DFT results

- AlV<sub>2</sub>C MAX phase: r2SCAN+rVV10 longitudinal sound speed c<sub>l</sub> 8.70 km s⁻¹, transverse sound velocity 5.31 km s⁻¹, Debye temperature (Θ<sub>D</sub>) 767 K [experimental value: longitudinal speed of sound = 7.989 km/s (polycrystal, ultrasonic speeds of sound), transverse speed of sound = 4.913 km/s (polycrystal, ultrasonic speeds of sound), Debye temperature = 658 K (211 MAX phase, calorimetric)]
- CsH2PO4 in P21/m: MS2 longitudinal sound speed c<sub>l</sub> 3.33 km s⁻¹, transverse sound velocity 1.77 km s⁻¹, Debye temperature (Θ<sub>D</sub>) 228 K
- K2NiF4-type RuSr<sub>2</sub>O<sub>4</sub>: MS2 longitudinal sound speed c<sub>l</sub> 6.43 km s⁻¹, transverse sound velocity 3.52 km s⁻¹, Debye temperature (Θ<sub>D</sub>) 484 K [experimental value: Debye temperature = 414 K (polycrystal, calorimetric)]
- orthorhombic I: r2SCAN+D3 longitudinal sound speed c<sub>l</sub> 2.14 km s⁻¹, transverse sound velocity 1.27 km s⁻¹, Debye temperature (Θ<sub>D</sub>) 109 K [experimental value: Debye temperature = 106 K (calorimetric, fitted to heat capacity curve)]
- LaTi2Al20 in Fd-3m: optB86b-vdW longitudinal sound speed c<sub>l</sub> 7.21 km s⁻¹, transverse sound velocity 4.38 km s⁻¹, Debye temperature (Θ<sub>D</sub>) 557 K
- rhombohedral B<sub>4</sub>C in R-3m, No. 166: SCAN longitudinal sound speed c<sub>l</sub> 14.0 km s⁻¹, transverse sound velocity 8.75 km s⁻¹, Debye temperature (Θ<sub>D</sub>) 1473 K [experimental value: longitudinal speed of sound = 14.04 km/s (polycrystal, ultrasonic), transverse speed of sound = 8.7 km/s (typical polycrystalline ceramic, density 2.52 g/cm3), Debye temperature = 1370 K (calorimetric)]
- YAB (YAl<sub>3</sub>B<sub>4</sub>O<sub>12</sub>) in R32, No. 155: PBEsol longitudinal sound speed c<sub>l</sub> 9.09 km s⁻¹, transverse sound velocity 4.74 km s⁻¹, Debye temperature (Θ<sub>D</sub>) 748 K [experimental value: Debye temperature = 820 K (calorimetric, approximate value, from 1.5-25 K data, specific heat)]
- Cu3Mg(OH)6Cl2 in P-3m1: LDA longitudinal sound speed c<sub>l</sub> 5.18 km s⁻¹, transverse sound velocity 2.88 km s⁻¹, Debye temperature (Θ<sub>D</sub>) 440 K
- AlTi<sub>3</sub>C<sub>2</sub> MAX phase: rVV10 longitudinal sound speed c<sub>l</sub> 8.80 km s⁻¹, transverse sound velocity 5.48 km s⁻¹, Debye temperature (Θ<sub>D</sub>) 767 K [experimental value: longitudinal speed of sound = 8.88 km/s (polycrystal, ultrasonic pulse-echo), transverse speed of sound = 5440 m/s (312 MAX phase), Debye temperature = 758 K (312 MAX phase, from elastic constants)]
- ZrSiS in P4/nmm, No. 129: vdW-DF2 longitudinal sound speed c<sub>l</sub> 6.58 km s⁻¹, transverse sound velocity 3.94 km s⁻¹, Debye temperature (Θ<sub>D</sub>) 487 K
- HfRh in Pm-3m: r2SCAN longitudinal sound speed c<sub>l</sub> 4.01 km s⁻¹, transverse sound velocity 1.21 km s⁻¹, Debye temperature (Θ<sub>D</sub>) 138 K [experimental value: HfRh (phase not stated): Debye temperature = 270 K (calorimetric, annealed 3 h at 1600 C)]
- Tl in P6<sub>3</sub>/mmc, No. 194: vdW-DF2 longitudinal sound speed c<sub>l</sub> 1.64 km s⁻¹, transverse sound velocity 0.654 km s⁻¹, Debye temperature (Θ<sub>D</sub>) 65.2 K [experimental value: longitudinal speed of sound = 1630 m/s (hcp), transverse speed of sound = 480 m/s, Debye temperature = 94 K (hcp, calorimetric)]
- double perovskite WNiBa<sub>2</sub>O<sub>6</sub>: PBE+U longitudinal sound speed c<sub>l</sub> 5.37 km s⁻¹, transverse sound velocity 2.97 km s⁻¹, Debye temperature (Θ<sub>D</sub>) 411 K
- L10 PtFe: vdW-DF2 longitudinal sound speed c<sub>l</sub> 4.21 km s⁻¹, transverse sound velocity 2.17 km s⁻¹, Debye temperature (Θ<sub>D</sub>) 289 K [experimental value: PtFe (L1_0, P4/mmm): Debye temperature = 340 K (correlated Debye model)]
- orpiment (As2S3) in P21/c: r2SCAN+D3 longitudinal sound speed c<sub>l</sub> 3.33 km s⁻¹, transverse sound velocity 1.98 km s⁻¹, Debye temperature (Θ<sub>D</sub>) 209 K [experimental value: As2S3 (amorphous): longitudinal speed of sound = 2.6 km/s (298 K), transverse speed of sound = 1.49 km/s (290 K), Debye temperature = 171 K (from elastic constants, sound velocities)]
- berthierite (FeSb<sub>2</sub>S<sub>4</sub>) in Pnma, No. 62: PBE+D3 longitudinal sound speed c<sub>l</sub> 4.50 km s⁻¹, transverse sound velocity 2.54 km s⁻¹, Debye temperature (Θ<sub>D</sub>) 312 K [experimental value: Debye temperature = 247 K (orthorhombic berthierite, ceramic, calorimetric, heat capacity below 6 K)]
- orthorhombic perovskite GaNdO<sub>3</sub>: PBE+D3 longitudinal sound speed c<sub>l</sub> 6.12 km s⁻¹, transverse sound velocity 3.29 km s⁻¹, Debye temperature (Θ<sub>D</sub>) 479 K [experimental value: Debye temperature = 514.2 K (77 K, from elastic constants, ultrasonic elastic constants)]
- thiospinel Rh<sub>2</sub>CuS<sub>4</sub>: vdW-DF-cx longitudinal sound speed c<sub>l</sub> 5.42 km s⁻¹, transverse sound velocity 2.41 km s⁻¹, Debye temperature (Θ<sub>D</sub>) 317 K
- gamma′-Ni3Al in Pm-3m: vdW-DF-cx longitudinal sound speed c<sub>l</sub> 6.51 km s⁻¹, transverse sound velocity 3.51 km s⁻¹, Debye temperature (Θ<sub>D</sub>) 515 K [experimental value: Debye temperature = 467 K (Cu3Au type, calorimetric, from fit over 10 to 15 K, heat capacity)]
- YIG (Fe<sub>5</sub>Y<sub>3</sub>O<sub>12</sub>): r2SCAN+rVV10 longitudinal sound speed c<sub>l</sub> 7.18 km s⁻¹, transverse sound velocity 3.80 km s⁻¹, Debye temperature (Θ<sub>D</sub>) 557 K [experimental value: longitudinal speed of sound = 7.193 km/s (garnet, cubic, 293 K, Hill average of single-crystal constants, ultrasonic pulse), transverse speed of sound = 3.886 km/s (garnet, 293 K, Hill average of single-crystal elastic constants, ultrasonic pulse), Debye temperature = 562.4 K (garnet)]
- Al in Fm-3m, No. 225: PBE+D3 longitudinal sound speed c<sub>l</sub> 7.00 km s⁻¹, transverse sound velocity 3.66 km s⁻¹, Debye temperature (Θ<sub>D</sub>) 486 K [experimental value: longitudinal speed of sound = 6320 m/s, or 6.32 km/s (acoustic wave velocities), transverse speed of sound = 3.04 km/s (polycrystal, 295 K), Debye temperature = 398 K (fcc)]
- antifluorite Mg<sub>2</sub>Si: r2SCAN+D4 longitudinal sound speed c<sub>l</sub> 7.99 km s⁻¹, transverse sound velocity 5.08 km s⁻¹, Debye temperature (Θ<sub>D</sub>) 603 K [experimental value: Debye temperature = 398 K]
- Co<sub>3</sub>YB<sub>2</sub> in P6/mmm, No. 191: optB86b-vdW longitudinal sound speed c<sub>l</sub> 7.22 km s⁻¹, transverse sound velocity 4.16 km s⁻¹, Debye temperature (Θ<sub>D</sub>) 622 K [experimental value: Debye temperature = 573 K (calorimetric, specific heat)]
- La<sub>2</sub>S<sub>3</sub> in Pnma, No. 62: vdW-DF2 longitudinal sound speed c<sub>l</sub> 4.69 km s⁻¹, transverse sound velocity 2.46 km s⁻¹, Debye temperature (Θ<sub>D</sub>) 272 K [experimental value: Debye temperature = 317 K (α)]